Computed values

Task: estimate the r2SCAN, intrinsic part, bands filled at 300 K result for La4GeTe3 (space group Cmmm).
Answer: SHC for spin along the spin-current direction (r2SCAN) 24 ħ/e S/cm and spin Hall conductivity (r2SCAN) -46 ħ/e S/cm

Task: estimate the Boltzmann equation in PET-OMat, on a structure that the potential relaxed and DFT didn't result for Mn7(PO4)6 (space group P-1, No. 2) (temperature: 300) (remark: without scattering by spins).
Answer: average κL at 300 K (MLIP, BTE) 1.11 W/m·K, largest principal value of the lattice thermal conductivity tensor at 300 K (machine learning interatomic potential, phonon BTE) 1.59 W/m·K, lattice thermal conductivity along the least conductive direction at 300 K (BTE, machine-learned potential) 0.69 W/m·K, lattice thermal conductivity anisotropy ratio κ_max/κ_min at 300 K (BTE, machine-learned potential) 2.29, mean lattice contribution to the thermal conductivity at 300 K with all elements monoisotopic (Boltzmann equation, machine-learnt potential) 1.11 W/m·K and a-axis lattice thermal conductivity at 300 K (BTE, machine-learned potential) 1.58 W/m·K

Task: estimate the r²SCAN result for Ho2IrCu (space group P21/m, No. 11).
Answer: atomic volume 20.8 Å^3/atom

Task: estimate the r²SCAN result for Ba3Al5 (space group P63/mmc, No. 194).
Answer: total magnetic moment per atom 0.00 μ_B/atom

Experiment gives CaF2 (fluorite, Fm-3m) a surface energy of 0.45 J/m² (controlled cleavage).
Task: estimate the r2SCAN+rVV10 result for the (10-11) Ni2In-type CaF2 surface (space group P63/mmc, No. 194) (remark: perhaps lowered by a distortion).
Answer: surface formation energy 0.51 J/m2

Task: estimate the r2SCAN+rVV10 result for In3AlP4 (space group P-43m).
Answer: atomic volume 24.1 Å^3/atom

Q: What does r²SCAN give for L21 Co2TiSi?
A: The density is 6.91 g/cc, the energy relative to the most stable decomposition products is -99 meV per atom, the cohesive energy per atom is 5.37 eV/atom and the electronic density of states at the Fermi level N(EF) is 0.20 per eV per atom.

Measurements on GaP (F-43m) find a formation enthalpy of -103 kJ/mol (from red phosphorus, at 298 K, by solution calorimetry in liquid tin).
Q: What does HSE give for 3C-GaP?
A: The formation enthalpy is -0.52 eV/atom.